Computed values

Calculations on ordered HfSi₀.₇₅Ge₀.₂₅ [Pmm2] with GGA-PBEsol (remark: without LO-TO splitting) yield a highest-frequency Γ mode without LO–TO splitting of 361 cm⁻¹.

In the lab, N2 (Pa-3) shows an optical gap of 8.5 eV (film, 6 K, VUV absorption). Calculations on elemental nitrogen (N) [P6₃/mmc] (+3% [11-20] uniaxial strain) with DD-PBE0 yield a calculated lowest direct bandgap of 14.58 eV.

Calculations on In₂Al₄AsP₃Sb₂ [C2] with HSE yield an average distance between P and its 4 nearest neighbours of 2.450 Å and an average distance between As and its 4 nearest neighbours of 2.550 Å.

Calculations on NaRbBi₂S₄ [C2] with GGA-PBEsol yield a formation energy from the elements of -0.7 eV atom⁻¹.

With HSEsol, we obtain for Ca₃GaO [Pm-3m] (under biaxial strain of +1.6% in the (001) plane) a calculated band gap of 0.0 eV.

Calculations on D019 MoIr₃ with r²SCAN yield a phonon-limited in-plane resistivity ρ_ab at 300 K of 15.07 μΩ-cm, a ρ_c (phonon-limited, 300 K) of 14.59 μΩ-cm, an e-ph coupling constant of 0.409 and an electron mean free path (EMFP) at 300 K of 7.282 nm.

Calculations on CdHg₅Te₆ [P31m] with GGA-PBEsol yield a bulk modulus B of 41 GPa.

With LDA, we obtain for ZrHf₂S₂Se₄ [P3m1] a V/N of 23 Å³/atom.

With N12, we obtain for Sr₂CaSnTe₂Se₂ [P2/m] (+1.2% [001]/[010] shear strain) a direction-averaged optical dielectric constant of 7.710 and a static refractive index n(0) averaged over directions of 2.777.

In experiments on unstrained TaNi2Al (Heusler, Fm-3m), the band gap is 0 eV (a metal, no gap). Calculations on TaNi₂Al [Fm-3m] (under biaxial strain of +1% in the (001) plane) with r2SCAN+rVV10 yield a calculated band gap of 0.0 eV.

With r²SCAN, we obtain for AuNiS2 [R-3m] a C13 of 75.87 GPa, a C33 of 344.7 GPa, a C44 of 15.08 GPa, a Poisson's ratio ν_H in the Hill approximation of 0.359, a speed of sound (longitudinal, polycrystalline) of 4.330 km/s and a transverse wave speed c_T in a polycrystalline solid of 2.032 km/s.

With r²SCAN, we obtain for Ba₂MgCdZn₂Se₆ [C2/m] (under biaxial strain of +0.8% in the (010) plane) a lattice parameter a of 14.16 Å, a unit-cell parameter b of 4.135 Å, a lattice parameter c of 10.78 Å, a mass density of 5.348 g/cc, a ⟨d_NN⟩ of 2.659 Å and a min. Zn–1NN distance of 2.436 Å.